{"compound": "MgZnO₂", "space_group": "#156", "system": "P3m1-type order, 17% pairs of dissimilar atoms", "method": "DFT (PBE)", "theoretical VBM–CBM gap [eV]": 1.41, "experiment": "Mg0.5Zn0.5O (alloy): band gap = 4.5 eV (film)"}
{"compound": "Sr2HgB2O6", "space_group": "R-3m", "system": "on the lattice of Ba2HgB2O6", "method": "HSE06@PBE", "theoretical VBM–CBM gap [eV]": 2.95}
{"compound": "WZ indium phosphide", "method": "HSE06+D3(BJ)", "theoretical VBM–CBM gap [eV]": 1.58, "experiment": "InP (P63mc): band gap = 1.42 eV (nanostructure, 300 K, photoluminescence)"}
{"compound": "Nb₂AsP", "space_group": "#7", "system": "-1.5% uniaxial deformation along [100], cell otherwise fixed", "method": "DFT (PBE)", "theoretical VBM–CBM gap [eV]": 0.00}
{"compound": "Cd₂ZnS₂Se", "space_group": "#44", "system": "+3% [100] uniaxial strain", "method": "HSE06@PBE", "theoretical VBM–CBM gap [eV]": 2.02}
{"compound": "Hf3SnO8", "space_group": "Pmm2", "method": "revTPSS", "theoretical VBM–CBM gap [eV]": 3.02}
{"compound": "smithsonite (zinc carbonate)", "space_group": "#167", "method": "HSE06@PBE", "theoretical VBM–CBM gap [eV]": 5.85}
{"compound": "LaBiAl₂O₆", "space_group": "#155", "system": "+0.75% biaxial strain parallel to (0001)", "method": "revPBE+D3(BJ)", "theoretical VBM–CBM gap [eV]": 2.40}